Computed values

orthorhombic NaZn3AlS5 (space group Pmn2_1, orthorhombic) was studied in r2SCAN+rVV10, where its E_form equals -1.12 eV atom⁻¹.
Within G₀W₀@r2SCAN, trigonal PbBiReO7 (space group P-3, trigonal) is found to have a theoretical electronic energy gap E_g in the G0W0 approximation of 3.59 eV.
Within r2SCAN+rVV10, the (100) surface of MgCl2 (space group P42/nmc) is found to have a surface energy per unit area of 0.18 J/m2.
cubic Co2VGa (space group Fm-3m, cubic) was studied in r2SCAN meta-GGA, where its V/N equals 11.7 Å3/atom. Experimentally, Co2VGa (Fm-3m) has a volume of 12.08 Å³/atom (diffraction).
The (100) facet of monoclinic Rb2Cd2O3 (space group P2_1/c, monoclinic) was studied in r2SCAN+rVV10, where its surface energy per unit area equals 0.63 J/m2.
cubic Cs2LiLuCl6 (space group Fm-3m, cubic) was studied in r2SCAN+rVV10, where its E_form equals -2.52 eV atom⁻¹.
Within r2SCAN meta-GGA, the (110) facet of CsCl-type ScCu is found to have a surface energy per unit area of 1.41 J/m2.
Within r2SCAN+rVV10, kaolinite Al2Si2O5(OH)4 is found to have a net magnetic moment μ of 0.00 μ_B/atom.
The (010) facet of monoclinic PrFeSi2 (space group P2_1/m, monoclinic) was studied in r2SCAN meta-GGA, where its work function Φ equals 3.67 eV.
Within r2SCAN meta-GGA, Si(001) + 3 Ge (structure 611358) is found to have an energy difference ΔE with respect to the starting configuration of 0.08 eV.
Within the study of adsorption in HSE06 (starting from r2SCAN's structures), the (10-1) facet of monoclinic Sr2TmTaO6 (space group P2_1/c, monoclinic) is found to have a ΔE_ads(OH) at the HSE06 level of 0.83 eV.
Mg4PtO6 (space group C2/m) was studied in r2SCAN meta-GGA, where its energy above the convex hull of competing phases equals 26 meV per atom.